Computed values

- Y3VCo8 in R3m, no. 160: SevenNet-l3i5 (machine-learned potential) atomic volume 14 Å³ per atom
- Lu2AsO2 in I4/mmm: SevenNet-0 (machine-learned potential) atomic volume 17 Å³ per atom
- antiperovskite tetracobalt nitride, +2% uniaxial strain along [001]: SCAN atomic volume 10 Å³ per atom
- Cd4ZnHgSe6 in P1: Stillinger-Weber (force field) atomic volume 27 Å³ per atom
- LiCa2AgCl6 in R3, at 1 GPa: PBEsol atomic volume 23 Å³ per atom
- CdMg4S3Te2 in Imm2, no. 44: WC atomic volume 27 Å³ per atom
- Ga4SiC4 in P6_3mc, no. 186, +0.75% biaxial strain in the (0001) plane: r²SCAN atomic volume 12 Å³ per atom
- Ba3SrTa2O9 in P-3m1, no. 164: HSE06 atomic volume 16 Å³ per atom; vs experimental value: Ba3SrTa2O9 (P63/mmc): volume 16.34 Å³/atom (diffraction)
- TiCoNiZn in F-43m, no. 216: GAM atomic volume 13 Å³ per atom
- V2AlN in P6_3/mmc, no. 194: PBEsol atomic volume 11 Å³ per atom
- PbSn4HgSe6 in P2/m, no. 10, +3% biaxial strain in the (010) plane: MACE-MPA-0 (machine-learned potential) atomic volume 28 Å³ per atom
- RbAgF3 in I4/mcm, no. 140: PBEsol atomic volume 16 Å³ per atom; vs experimental value: volume 16.94 Å³/atom (diffraction)